Calculations on the (0001) surface of LaMn2N2 (P-3m1) with DFT-r2SCAN yield a γ_surf of 1.5 J/m².

Calculations on TiTeF8 (Pbca) with r2SCAN+rVV10 yield a volumetric mass density of 3.85 g/cm^3, an energy relative to competing phases of 0 meV/atom and a cohesive energy E_c of 4.42 eV/atom.

Calculations on orthorhombic ZrCo2Ag (Pmma) with DFT-r2SCAN yield a maximum local magnetic moment of 1.80 μ_B, a μ_0M of 0.00 T, an abs(P(E_F)) of 0.00 % and a lowest energy among non-FM spin configurations, referenced to FM of -15 meV per magnetic atom.

With DFT-r2SCAN, we obtain for chalcopyrite-type CuPN2 a B_0 of 222 GPa.

With DFT-PBEsol, we obtain for tetragonal Y2CoN2 (I4/mmm) a cell volume per atom of 14 Å³ per atom.

With r2SCAN+U, we obtain for a tetragonal MnSnO4(110) slab (I41md) a γ_surf of 1.3 J/m².

With DFT-r2SCAN, we obtain for tetragonal MnFeAl2 (I-4m2) a net spin moment of 1.3 μ_B/atom. Experimentally, MnFeAl2 (alloy, Pm-3m) has a saturation moment per atom of 0.4725 μB (5 K, vibrating sample magnetometry).

Calculations on tetragonal MgV2O4 (I41/a) with a test of r2SCAN+U's magnetic order (no splitting calculated) (remark: not an altermagnet) yield a HSE06-calculated average altermagnetic (AM) splitting of opposite-spin bands of 0.000 eV.

Calculations on orthorhombic magnesium tetraboride (Pnma) with derived from diffusion Monte Carlo on cohesion (with LDA's fixed nodes) and from the RPA on formation and cohesion (on r2SCAN's orbitals) yield an amount by which the random phase approximation underestimates the cohesive energy of 0.38 eV/atom.

Calculations on V4SiAs4 (Pmc21) with r2SCAN+rVV10 yield a cell volume per atom of 15 Å³ per atom.

With DFT-r2SCAN, we obtain for a monoclinic BaSb2Te4(101) slab (P21/c) a γ_surf of 0.3 J/m².

Calculations on monoclinic TiV2S7 (P21/m) with r2SCAN+rVV10 yield a formation energy per atom of -1.1 eV/atom.

Calculations on monoclinic GeVF5 (C2/c) with r2SCAN+U yield a formation energy per atom of -2.7 eV/atom.

With G₀W₀@r2SCAN, before the exciton, we obtain for orthorhombic lithium metathiogermanate (Cmc21) a calculated QP gap E_g (G₀W₀, no e–h interaction) of 4.31 eV.

With DFT-r2SCAN, we obtain for Zn3N2 (P42/nmc) (no spin) a calculated bandgap energy of 0.1 eV. Measurements on Zn3N2 (cubic anti-bixbyite, Ia-3) find a band gap of 1.2 eV (film, optical transmittance and reflectance).

Calculations on ZnO (F-43m) with DFT-r2SCAN yield a cell volume per atom of 12 Å³ per atom. Measurements on ZnO (P63mc) find a volume of 11.90 Å³/atom (293 K, diffraction).